Calculated properties

Q: What does DFT-LDA give for Li5Mg3 in Cmmm?
A: The volume is 19.0 Å³ per atom.

When Ga2Se3 (Cc) is measured, the volume is 24.56 Å³/atom (diffraction).
Q: What does DFT (PBEsol) give for rhombohedral gallium sesquiselenide (Ga$_{2}$Se$_{3}$) in R$\bar{3}$c, No. 167?
A: The volume is 21.3 Å³ per atom.

Task: estimate the DFT (PBEsol) result for hexagonal Au-Pd-Sn compound AuPd$_{2}$Sn in P$\bar{6}$m2, No. 187 (remark: doubtful: it relaxed to a cell whose proportions differ from the given one's by over 8%).
Answer: volume 17.3 Å³ per atom

Task: estimate the r2SCAN meta-GGA result for hexagonal niobium zirconium nitride (Nb$_{3}$ZrN$_{4}$) in P$\bar{6}$m2, No. 187.
Answer: volume 11.0 Å³ per atom

As measured, unstrained TiO2 (I41/amd) has a volume of 12.01 Å³/atom (diffraction).
Task: estimate the Buckingham (force field) result for anatase titanium(IV) oxide in I4$_{1}$/amd, No. 141 (+1.5% (110) biaxial strain).
Answer: volume 11.5 Å³ per atom

Q: What does DFT (PBEsol) give for cubic zinc cadmium sulfide (Zn$_{3}$CdS$_{4}$) in P$\bar{4}$3m, No. 215?
A: The volume is 20.5 Å³ per atom.

Experimentally, unstrained Ca (Fm-3m) has a volume of 43.34 Å³/atom (diffraction).
Q: What does DFT (PBE) give for fcc Ca in Fm-3m (+2% biaxial strain in the (111) plane)?
A: The volume is 41.3 Å³ per atom.

Q: What does PET-OMAD-S (machine-learned potential) give for cubic hafnium niobium carbide (Hf$_{3}$NbC$_{4}$) in Pm$\bar{3}$m, No. 221?
A: The volume is 11.9 Å³ per atom.

Q: What does optB88-vdW give for L21-TiNi$_{2}$Al?
A: The volume is 12.7 Å³ per atom.

Q: What does EAM (force field) give for β1-Cu$_{3}$Al (+0.8% (001) biaxial strain)?
A: The volume is 11.3 Å³ per atom.

Experimentally, unstrained ZnSe (F-43m) has a volume of 22.55 Å³/atom (diffraction).
Task: estimate the rev-vdW-DF2 result for zinc-blende ZnSe in F-43m (-2.4% uniaxial strain along [001]).
Answer: volume 23.4 Å³ per atom

Experimentally, unstrained Ca3NSb (Pm-3m) has a volume of 22.87 Å³/atom (diffraction).
Task: estimate the PET-OMAD-S (machine-learned potential) result for cubic Ca$_{3}$NSb in Pm$\bar{3}$m, No. 221 (uniaxial strain ε = -1.6% along [001]).
Answer: volume 21.9 Å³ per atom

As measured, CaF2 (Fm-3m) at ambient pressure has a volume of 13.50 Å³/atom (100 K, diffraction).
Task: estimate the DFT-LDA result for CaF2 in Fm-3m (at 10 GPa).
Answer: volume 11.7 Å³ per atom

Experiment gives Ba2MgWO6 (Fm-3m) at ambient pressure a volume of 13.32 Å³/atom (diffraction).
Task: estimate the PET-OMat-S (machine-learned potential) result for double perovskite barium magnesium tungstate (under 10 GPa).
Answer: volume 13.0 Å³ per atom

Q: What does DFT (PBEsol) give for trigonal HgZn$_{2}$S$_{2}$Te in P3m1, No. 156?
A: The volume is 24.2 Å³ per atom.

Task: estimate the PET-OMat-S+D3(BJ) (machine-learned potential) result for Zn2STe in P3m1.
Answer: volume 23.7 Å³ per atom

In experiments on unstrained KLiSe (P4/nmm), the volume is 24.62 Å³/atom (diffraction).
Task: estimate the AM05 result for tetragonal potassium lithium selenide (KLiSe) in P4/nmm, No. 129 (-0.75% (110) biaxial strain).
Answer: volume 24.1 Å³ per atom

Q: What does r2SCAN meta-GGA give for trigonal WMoCV in P3m1, No. 156?
A: The volume is 13.0 Å³ per atom.

Experimentally, SrS (Fm-3m) at ambient pressure has a volume of 27.14 Å³/atom (diffraction).
Q: What does DFT (PBE) give for rock-salt SrS in Fm-3m (at 2 GPa)?
A: The volume is 27.2 Å³ per atom.

Q: What does DFT (PBEsol) give for hexagonal titanium zirconium niobium nitride (TiZr$_{2}$NbN$_{4}$) in P$\bar{6}$m2, No. 187?
A: The volume is 10.8 Å³ per atom.

Q: What does DFT (PBE) give for cubic Ti-W-Ru-Ni compound TiWRuNi in F$\bar{4}$3m, No. 216?
A: The volume is 14.3 Å³ per atom.

Experimentally, TiN (Fm-3m) has a volume of 9.51 Å³/atom (diffraction).
Task: estimate the RPBE result for rock salt titanium(III) nitride in Fm$\bar{3}$m, No. 225.
Answer: volume 9.8 Å³ per atom

Task: estimate the r2SCAN meta-GGA result for NiPtCu2 in I4/mmm.
Answer: volume 12.2 Å³ per atom

Task: estimate the DFT (PBEsol) result for rhombohedral AlBP$_{2}$ in R3m, No. 160 (uniaxial strain ε = +2% along [11$\bar{2}$0]).
Answer: volume 16.1 Å³ per atom